Simulation summary

DFT-PBEsol gives KErTe2 [R-3m] a mean atomic volume of 34.3 Å³/atom. Experimentally, it has a volume of 34.06 Å³/atom (diffraction).
r²SCAN+rVV10 predicts that IrCo$_{2}$Ni [P$\bar{6}$m2, no. 187] has a calculated band gap of 0.00 eV.
AM05 predicts that a substitutional Br impurity at the Te site in La$_{3}$Te$_{4}$ [I$\bar{4}$3d, no. 220] (substitution level 1/16) (remark: doubtful: it includes the strain energy of another functional's geometry) has an energy of substitution of 0.00 eV.
DFT (LDA) gives B substituting for C (site 5 of 5) in SiC [P3m1] (1 in 20) a calculated maximum bandgap in the neighbourhood of the Fermi energy of 1.105 eV and a calculated occupied-unoccupied gap of 0.000 eV. As measured, undoped SiC (hexagonal, P63mc) has a band gap of 2.86 eV (single crystal, 300 K, indirect, optical absorption).
DFT (LDA) predicts that a substitutional Pt impurity at the Ta site (site 1 of 2) in 6R-TaS$_{2}$ (substitution level 1/8) has a density of states N(E) averaged over approximately E$_{F}$ ± 0.4 eV of 0.529 states/eV per atom.
DFT (r2SCAN) gives a substitutional Cu impurity at the Ru site in Ru$_{3}$Pt [P6$_{3}$/mmc, no. 194] (substitution level 1/18) a lattice parameter a of 5.439 Å, a lattice constant c of 4.329 Å, an average of the 12 shortest interatomic distances from the doping site of 2.699 Å and a volume change per atom of -0.355 %.
BEEF-vdW gives PdNi7 [P4/mmm] a density of states N(E) averaged over approximately E$_{F}$ ± 0.4 eV of 1.454 states/eV per atom, a spin polarisation in the vicinity of the Fermi level of -67.12 % and a maximum atom-resolved spin moment of 0.664 μ_B.
PET-MAD-S 1.6 (machine-learned potential) gives neutral interstitial Ga in Ca$_{3}$Ga$_{2}$Ge$_{2}$ [Immm, no. 71] (supercell size: 35 atoms, reference: pure elements) a defect formation enthalpy ΔH$_{f}$ of 1.76 eV.
HSE12s predicts that TaSnS$_{2}$Se$_{2}$ [P$\bar{1}$, no. 2] has a calculated band gap of 0.00 eV.
DFT-PBEsol gives Mn substituting for Cd in CdCN2 [R-3m] (12.5% Mn) a calculated maximum bandgap in the neighbourhood of the Fermi energy of 1.242 eV and a calculated occupied-unoccupied gap of 1.242 eV.
DFT-PBEsol gives a neutral Ga-on-Cu antisite in Ni3Cu2Ga [Cmmm] (36-atom cell) a density of states N(E) averaged over approximately E$_{F}$ ± 0.4 eV of 0.611 states/eV per atom.
DFT (r2SCAN) predicts that TaNbAs$_{4}$ [P2/m, no. 10] has a lattice parameter a of 7.819 Å, a length of lattice vector b of 3.417 Å, a lattice constant c of 8.746 Å, a density ρ of 8.752 g/cm^3, an average distance from each atom to its closest neighbor of 2.606 Å and an interaxial angle β in the conventional cell of 111.4 degrees.
DFT-PBEsol predicts that a neutral P monovacancy (7-fold site) in Mg$_{3}$Cu$_{2}$Zn$_{2}$P$_{4}$ [P$\bar{3}$m1, no. 164] (supercell size: 33 atoms, reference: pure elements) has a defect formation enthalpy ΔH$_{f}$ of 2.09 eV.
hybrid DFT (HSE06) gives a substitutional Au impurity at the Mo site in scheelite-type BaMoO$_{4}$ (substitution level 1/4) a calculated occupied-unoccupied gap of 1.793 eV, a total spin moment per cell of 3 μ_B and a maximum atom-resolved spin moment of 0.757 μ_B.
DFT-PBEsol gives Ru$_{2}$AuAl$_{3}$ [P4/mmm, no. 123] a bulk modulus K of 191 GPa.
PET-OMat-S (machine-learned potential) gives Hf$_{2}$TiC$_{2}$(010) surface [C2/m, no. 12] (slab thickness = 9.2 Å) a surface energy of 1.65 J/m^2.
DFT-PBEsol predicts that PtAuAgZn [P4mm, no. 99] has a mean atomic volume of 15.4 Å³/atom.
hybrid DFT (HSE06) gives Te substituting for Ca in Ca2SnO4 [Pbam] (1 in 8) an energy of substitution of 6.68 eV.
DFT (LDA) predicts that Ba$_{2}$Sr$_{2}$Ge$_{2}$AsSe$_{7}$ [P1, no. 1] (closely spaced dopants) (remark: doubtful: it includes the strain energy of another functional's geometry) has a pairwise interaction energy ΔE$_{int}$ (positive = repulsive) of -1.372 eV.
DFT (r2SCAN) gives Co$_{2}$ZnSn$_{4}$(10$\bar{1}$1) surface [R$\bar{3}$m, no. 166] (slab thickness = 3.6 Å) an average distance from each atom to its closest neighbor of 2.503 Å, a film thickness measured between the outermost atomic centers of 1.932 Å and a shortest interatomic distance of 2.473 Å.
N12 predicts that Mg$_{4}$Cu$_{2}$Zn(0001) surface [R$\bar{3}$m, no. 166] (slab thickness = 7.0 Å) has a WF of 3.15 eV.
DFT (r2SCAN) gives SrZn$_{2}$As$_{2}$(100) surface [I4/mmm, no. 139] (slab thickness = 8.0 Å) an E$_{vac}$ − E$_{CBM}$ of 3.45 eV.
TASK predicts that a neutral B monovacancy (site 2 of 3) in AlB$_{3}$P$_{4}$ [R3m, no. 160] (32-atom supercell) has a calculated maximum bandgap in the neighbourhood of the Fermi energy of 0.320 eV and a calculated occupied-unoccupied gap of 0.000 eV.
DFT-PBEsol predicts that HfPdCuIn(110) surface [F$\bar{4}$3m, no. 216] (slab thickness = 6.8 Å) has a density of states N(E) averaged over approximately E$_{F}$ ± 0.2 eV of 0.756 states/eV per atom.